Calculated properties

PBE+D3(BJ) run on zirconium silicon telluride (ZrSiTe) in P4/nmm finished: volume = 20.7 Å³ per atom [measured: volume = 21.66 Å³/atom (295 K, diffraction)]
GFN1-xTB (tight binding) run on SnSi2Ge3 in Imm2, +0.5% uniaxial strain along [001] finished: volume = 24.5 Å³ per atom
PET-MAD-S 1.6 (machine-learned potential) run on ordered LuIn0.5Ga0.5Se3 in P-3m1 finished: volume = 27.7 Å³ per atom
PET-OMat-S (machine-learned potential) run on coesite (silicon dioxide), (001) biaxial strain, ε = +1.5% finished: volume = 12.1 Å³ per atom [measured: unstrained SiO2 (C2/c): volume = 11.39 Å³/atom (diffraction)]
PET-OMat-S (machine-learned potential) run on Nb3WO8 in Cmmm, +2% biaxial strain in the (010) plane finished: volume = 12.8 Å³ per atom
PET-MAD-S 1.6+D3(BJ) (machine-learned potential) run on M'-type yttrium tantalate finished: volume = 12.1 Å³ per atom [measured: volume = 12.25 Å³/atom (diffraction)]
MEAM (force field) run on iron (Fe) in I4/mmm finished: volume = 11.7 Å³ per atom [measured: Fe (Im-3m): volume = 11.73 Å³/atom (diffraction)]
DFT (PBEsol) run on ordered NaSbTe0.5Se1.5 in Pm, (001) biaxial strain, ε = -2% finished: volume = 26.1 Å³ per atom
DFT (PBE) run on rock-salt lead(II) sulfide finished: volume = 27.0 Å³ per atom [measured: volume = 26.15 Å³/atom (diffraction)]
r2SCAN meta-GGA run on strontium manganite (SrMnO3) in P63/mmc finished: volume = 12.4 Å³ per atom
DFT-LDA run on Sn4S5Se2Te in Cm, +0.75% biaxial strain in the (001) plane finished: volume = 25.1 Å³ per atom
DFT (PBEsol) run on mercury titanate (HgTiO3) in R-3c, uniaxially strained by -1% along [1-100] finished: volume = 11.3 Å³ per atom